Calculated properties

Task: estimate the r2SCAN+U result for MoY3O6 (R-3, no. 148).
Answer: bulk modulus B0 159 GPa

Task: estimate the r2SCAN+rVV10 result for Cd2SrCl6 (P-31m, no. 162).
Answer: mean atomic volume 27.0 Å3/atom

Q: What does PBEsol+DMFT at 600 K with a fixed double counting give for Pd8Co (I4/mmm, no. 139)?
A: The relative DMFT spectral weight of the magnetic ions at the poorer gap edge (taken as 0 for no gap or a gap set by a wide band) is 0.00 %.

Q: What does r²SCAN give for the (10-10) facet of GaMn6ScGe5 (P-6m2, no. 187)?
A: The γ_surf is 1.40 J/m².

Q: What does r2SCAN+rVV10 give for AgCd2GaSe4 (I-42m)?
A: The total magnetic moment per atom is 0.00 μB/atom.

Task: estimate the r2SCAN+rVV10 result for dolomite (calcium magnesium dicarbonate).
Answer: total magnetic moment per atom 0.00 μB/atom

Q: What does r²SCAN give for the (100) surface of PrPdBi (F-43m) (remark: may be polar)?
A: The γ_surf is 0.96 J/m².

Task: estimate the r2SCAN+rVV10 result for Cd2HgTe2S (Cmc21, no. 36).
Answer: heat of formation -0.44 eV atom⁻¹

Q: What does G0W0 with spin-orbit coupling give for ordered Hg0.2Cd0.8Te (R3m, no. 160)?
A: The computed energy gap is 0.86 eV.
In experiments on Hg0.2Cd0.8Te (alloy, F-43m), the band gap is 1.05 eV (300 K, optical transmission).

Q: What does r2SCAN+U give for rutile titanium(IV) oxide (P42/mnm, no. 136)?
A: The total magnetic moment per atom is 0.00 μB/atom.

Q: What does GGA-PBEsol give for ullmannite-type PdSbTe?
A: The elastic shear modulus is 37 GPa and the Young's modulus (Y) is 98 GPa.

Task: estimate the r²SCAN result for the (310) facet of Tl3Mn (P42/mnm, no. 136).
Answer: work function Φ 3.75 eV

Task: estimate the r²SCAN result for TaRuO4 (Cmmm, no. 65).
Answer: mean atomic volume 11.3 Å3/atom

Q: What does r²SCAN give for Zr3TaC4 (Pm-3m)?
A: The ρ is 8.35 g/cm³, the decomposition energy ΔEd (compound minus competing phases) is 26 meV per atom, the E_coh per atom is 7.87 eV atom⁻¹ and the DOS at the Fermi level is 0.20 per eV per atom.

Q: What does r²SCAN give for the (111) facet of RhZr5 (Cmcm, no. 63)?
A: The work function Φ is 3.50 eV.

Task: estimate the r²SCAN result for the (001) facet of CaC2-type barium dioxide.
Answer: γ_surf 0.34 J/m²

Q: What does r²SCAN give for the (001) facet of hexavanadium tridecaoxide (C2/m, no. 12)?
A: The work function Φ is 5.24 eV.

Task: estimate the the RPA on a second structure type (on r2SCAN's orbitals) result for LiZrGa (P4/nmm).
Answer: relative energy ΔE of the half-Heusler structure (RPA) 309 meV per atom and magnitude of the RPA total-energy difference relative to the half-Heusler phase 309 meV per atom

Task: estimate the r²SCAN result for HoGaO3 (Pnma).
Answer: ρ 8.66 g/cm³ and decomposition energy ΔEd (compound minus competing phases) 27 meV per atom

Task: estimate the HSE result for ordered CdTe0.875S0.125 (F-43m, no. 216).
Answer: computed band gap including spin-orbit coupling 1.02 eV

Q: What does r²SCAN give for Os3Cr (Pm-3m, no. 221)?
A: The total magnetic moment per atom is 0.00 μB/atom.

Task: estimate the rev-vdW-DF2 result for PdThSe2 (P3m1).
Answer: mean atomic volume 25.6 Å3/atom

Q: What does r2SCAN+rVV10 give for Mo3InTe3 (P63/m, no. 176)?
A: The bulk modulus B0 is 43 GPa.

Task: estimate the r²SCAN result for CuBi2KS4 (Cmc21, no. 36).
Answer: heat of formation -0.65 eV atom⁻¹